First-principles data

Task: estimate the rVV10 result for Cu2VTeS3 (Cm) (-0.75% biaxial strain in the (001) plane).
Answer: density of electronic states g(E) within roughly 0.2 eV on either side of the Fermi level 0.602 states/eV per atom, energy difference ΔE with respect to the unstrained lattice 0.641 meV per atom and average of the two in-plane principal stresses (tension taken as positive) -0.609 GPa

Task: estimate the LDA (VWN) result for La2SbSe (P4/mmm, #123).
Answer: density of electronic states g(E) within roughly 0.2 eV on either side of the Fermi level 0.480 states/eV per atom and ⟨vF⟩ 5.568 10⁵ m/s

Q: What does BEEF-vdW give for SrCaCd2 (Amm2) (on the lattice of SrCaAg2)?
A: The density of electronic states g(E) within roughly 0.2 eV on either side of the Fermi level is 0.896 states/eV per atom and the ⟨vF⟩ is 3.997 10⁵ m/s.

Q: What does HSE12s give for intermetallic NbMnRuIr (F-43m, #216)?
A: The density of electronic states g(E) within roughly 0.2 eV on either side of the Fermi level is 0.109 states/eV per atom, the spin polarisation near the Fermi level is -3.87 % and the largest atomic spin magnetic moment is 4.414 μB.

Q: What does HSE06 hybrid DFT give for titanium hafnium niobium carbide (Ti2HfNbC4) (P4mm, #99)?
A: The density of electronic states g(E) within roughly 0.2 eV on either side of the Fermi level is 0.172 states/eV per atom.

Q: What does r2SCAN meta-GGA give for intermetallic ZrNiCuAl (P63mc, #186)?
A: The density of electronic states g(E) within roughly 0.2 eV on either side of the Fermi level is 0.558 states/eV per atom.

Q: What does r2SCAN+SOC give for intermetallic Ta3Cr (P4/mmm, #123) (+2% biaxial strain in the (100) plane, other dimensions held)?
A: The density of electronic states g(E) within roughly 0.2 eV on either side of the Fermi level is 1.243 states/eV per atom, the ⟨vF⟩ is 3.931 10⁵ m/s, the energy difference ΔE with respect to the unstrained lattice is 17.39 meV per atom and the average of the two in-plane principal stresses (tension taken as positive) is 8.244 GPa.

Q: What does vdW-DF3-opt2 give for molybdenum iridium germanide (MoIrGe) (F-43m, #216)?
A: The density of electronic states g(E) within roughly 0.2 eV on either side of the Fermi level is 0.801 states/eV per atom and the ⟨vF⟩ is 3.477 10⁵ m/s.

Task: estimate the HSE06 hybrid DFT result for intermetallic TaNb5 (Cmmm, #65) (on the lattice of TaMo5).
Answer: density of electronic states g(E) within roughly 0.2 eV on either side of the Fermi level 1.055 states/eV per atom

Q: What does N12-SX give for B2 CoGa (Pm-3m, #221) (+3% biaxial strain in the (111) plane, other dimensions held)?
A: The density of electronic states g(E) within roughly 0.2 eV on either side of the Fermi level is 0.267 states/eV per atom, the ⟨vF⟩ is 4.585 10⁵ m/s, the energy difference ΔE with respect to the unstrained lattice is 28.06 meV per atom and the average of the two in-plane principal stresses (tension taken as positive) is 12.67 GPa.

Q: What does HSE06 hybrid DFT give for yttrium platinum phosphide (YPtP) (P-6m2, #187)?
A: The density of electronic states g(E) within roughly 0.2 eV on either side of the Fermi level is 0.316 states/eV per atom and the ⟨vF⟩ is 6.184 10⁵ m/s.

Task: estimate the r2SCAN meta-GGA result for intermetallic MgAg2Cu (I4/mmm, #139) (+2.4% biaxial strain in the (110) plane).
Answer: density of electronic states g(E) within roughly 0.2 eV on either side of the Fermi level 0.287 states/eV per atom, ⟨vF⟩ 12.69 10⁵ m/s and average of the two in-plane principal stresses (tension taken as positive) 3.476 GPa

Measurements on Mo (Im-3m) find a product of resistivity and mean free path of 6.2 10⁻¹⁶ Ω m² (film, 295 K, by Fuchs' model, Fuchs-Sondheimer fit of resistivity against thickness). Measurements on unstrained Mo (Im-3m) find a plasma energy of 7.2 eV (295 K, Drude fit) and a plasma energy of 7.46 eV (by Drude fit to optical constants).
Task: estimate the LAK result for Mo (Im-3m) (-3% uniaxial strain along [001]).
Answer: density of electronic states g(E) within roughly 0.2 eV on either side of the Fermi level 0.553 states/eV per atom, ⟨vF⟩ 8.188 10⁵ m/s, Drude ħω_p (rms average over x, y and z) 8.238 eV, Drude plasma frequency for light polarized in the basal plane 8.175 eV, intraband plasma energy for polarisation parallel to the c axis 8.363 eV and (ρλ)_avg over directions 6.698 10⁻¹⁶ Ω m²

Task: estimate the r2SCAN meta-GGA result for magnesium silver boride (Mg2Ag6B) (Fm-3m, #225).
Answer: density of electronic states g(E) within roughly 0.2 eV on either side of the Fermi level 0.238 states/eV per atom

Task: estimate the DFT-LDA result for LaAlGe (lanthanum aluminum germanide) (I41md, #109).
Answer: density of electronic states g(E) within roughly 0.2 eV on either side of the Fermi level 0.177 states/eV per atom

Q: What does DFT (PBEsol) give for magnesium gold arsenide (MgAuAs) (P63mc, #186)?
A: The density of electronic states g(E) within roughly 0.2 eV on either side of the Fermi level is 0.199 states/eV per atom, the elastic constant C11 is 107.1 GPa, the elastic constant C12 is 112.8 GPa, the elastic constant C13 is 54.49 GPa, the elastic constant C33 is 111.8 GPa and the elastic constant C44 is 23.76 GPa.